Simulation summary

carobbiite (KF) by PBEsol → theoretical density 2.565 g/cm3, mean nearest-neighbor separation 2.659 Å, unit cell dimension a 5.318 Å, ⟨dNN⟩ (K site, 6-fold coordination) 2.659 Å [measured: density = 2.481 g/cm³ (cubic), a = 5.31 Å (NaCl type, derived from density with Avogadro number 6.2e23, from measured density)]
Ni2Cu5 (R-3m, rhombohedral), -2.4% (0001) biaxial strain by PBEsol → average DOS within approximately ±0.2 eV of the Fermi level 0.499 states/eV per atom
27R-SiC, (0001)-plane biaxial strain: +1%, cell clamped out of plane by PBEsol → mean nearest-neighbor separation 1.897 Å, shortest Si–neighbor distance in the first coordination shell 1.894 Å, d_max from Si to its first coordination shell 1.902 Å
YC2 (I4/mmm, tetragonal) by MS2 (remark: doubtful: it includes the strain energy of another functional's geometry) → formation energy per atom 1.59 eV atom⁻¹ [measured: YC2 (tetragonal, I4/mmm): formation enthalpy = -113 kJ/mol, or -0.3904 eV/atom (298 K)]
In8Te3Se3S2 (P3m1), +3.6% shear strain between [11-20] and [0001] by PBE+D3(BJ) → energy difference ΔE with respect to the unstrained lattice 1.115 meV/atom, shear component of the stress tensor 0.309 GPa
Cs2LuTa2O8 (P4/mmm, tetragonal) by PBE → atomic volume 17.7 Å^3/atom
BaAlGe (P-6m2, hexagonal) by PBEsol → unit cell dimension a 4.335 Å, length of lattice vector c 5.066 Å, theoretical density 4.772 g/cm3, mean nearest-neighbor separation 2.855 Å [measured: a = 4.351, c = 5.14 Å (experimental lattice constant quoted from Evans et al.)]
AlN (Pa-3, cubic) by MACE-MPA-0 (machine-learned potential) → atomic volume 10.1 Å^3/atom [measured: AlN (P63mc): volume = 10.43 Å³/atom (diffraction)]
TiSiC2 (P6_3mc, hexagonal) by PBEsol (remark: doubtful) → directionally averaged hole effective mass (harmonic mean) 1.552 m_e
In3Ga2P3As2 (R3m, rhombohedral), under 4 GPa by PBE → atomic volume 24.2 Å^3/atom
CoFe (Cmmm, orthorhombic) by optB88-vdW → net magnetic moment μ 2.14 μ_B/atom [measured: CoFe (ordered CsCl type, Pm-3m): saturation moment per atom = 2.5 μB (298 K, atomically ordered, approximate value)]
CuSbF4 (Cmmm), at 6 GPa by PBEsol (remark: doubtful) → average DOS within approximately ±0.2 eV of the Fermi level 0.478 states/eV per atom
CsHgBr3 (I4/mcm, tetragonal), under 0.5 GPa by PBE+D3 (remark: doubtful) → atomic volume 35.1 Å^3/atom [measured: CsHgBr3 (P32) at ambient pressure: volume = 37.04 Å³/atom (296 K, diffraction)]
GeHfO4 (P312, trigonal) by LAK (remark: doubtful) → directionally averaged hole effective mass (harmonic mean) 2.856 m_e
Mo3Ru5 (Pmm2, orthorhombic) by PET-OMat-S (machine-learned potential) → minimum optical phonon frequency ω_min at the Γ point (imaginary modes negative) 88.59 cm-1
Cu2ZnZrSe4 (I-42m, tetragonal) by SCAN (remark: doubtful) → directionally averaged hole effective mass (harmonic mean) 1.878 m_e
In2GaAlO6 (Cm, monoclinic), uniaxially strained by +2.4% along [100], zero transverse strain by MACE-MPA-0 (machine-learned potential) → energy difference ΔE with respect to the unstrained lattice 3.723 meV/atom, stress along the uniaxial loading direction (positive for tension) 3.991 GPa
HfZrN2 (P-6m2) by PBE (remark: doubtful) → ⟨vF⟩ 4.713 10⁵ m/s
anatase (TiO2), uniaxially strained by -1.2% along [001] by rev-vdW-DF2 → atomic volume 11.5 Å^3/atom [measured: unstrained TiO2 (I41/amd): volume = 11.17 Å³/atom (diffraction)]
Hf3P2S3 (P-62m), +3.6% uniaxial strain along [11-20], other dimensions held by PBEsol → average DOS within approximately ±0.2 eV of the Fermi level 0.136 states/eV per atom, stress along the uniaxial loading direction (positive for tension) 8.124 GPa
Ti2SiGe (Pmmm, orthorhombic), under 5 GPa by PBEsol → d_max from Ti to its first coordination shell 2.834 Å, change in cell volume -3.541 %
CsKSn2Cl6 (P4/mmm, tetragonal) by PET-OMat-S (machine-learned potential) (remark: without LO-TO splitting) → highest optical phonon frequency at Γ 228 cm-1
K2NiF4-type Ca2GeO4 by MACE-MPA-0 (machine-learned potential) → atomic volume 12.1 Å^3/atom [measured: Ca2GeO4 (Pnma): volume = 14.46 Å³/atom (295 K, diffraction)]
Sr3HfSnO7 (I4mm) by PBEsol → directionally averaged hole effective mass (harmonic mean) 1.311 m_e
hexagonal NiSe (P63/mmc), +1% biaxial strain in the (0001) plane by PBE → atomic volume 15.7 Å^3/atom [measured: unstrained NiSe (P63/mmc): volume = 15.51 Å³/atom (diffraction)]
CoPd (Pm-3m, cubic) by PW91 → average DOS within approximately ±0.2 eV of the Fermi level 1.708 states/eV per atom, ⟨vF⟩ 2.352 10⁵ m/s, spin polarization near the Fermi level -88.50 %, largest on-site spin moment 1.952 μ_B, structural energy difference relative to the P-6m2 form 86.97 meV/atom [measured: CoPd (alloy, Fm-3m): ordered moment = 2 μB (for Co, neutron diffuse scattering)]
Pb3SnTi2O9 (P-3m1, trigonal) by SevenNet-l3i5 (machine-learned potential) → minimum optical phonon frequency ω_min at the Γ point (imaginary modes negative) -87.01 cm-1
chalcopyrite-type ZnGeP2, uniaxially strained by +1% along [001] by r²SCAN+D3(BJ) → directionally averaged hole effective mass (harmonic mean) 0.212 m_e [measured: unstrained ZnGeP2 (chalcopyrite, I-42d): hole mass = 0.5 m_e]
CaHgAsI (Pmm2) by PBEsol → computed minimum direct energy gap 1.519 eV
Pb3MnNb2O9 (Cm, monoclinic) by r2SCAN → largest on-site spin moment 4.510 μ_B
WMo3Se4Te4 (Imm2), +0.75% biaxial strain in the (010) plane by PBE → average electron effective mass 0.60 m_e
Sr2TiSnO6 (I4/m), +1% biaxial strain in the (001) plane by GLLB-SC → average electron effective mass 0.67 m_e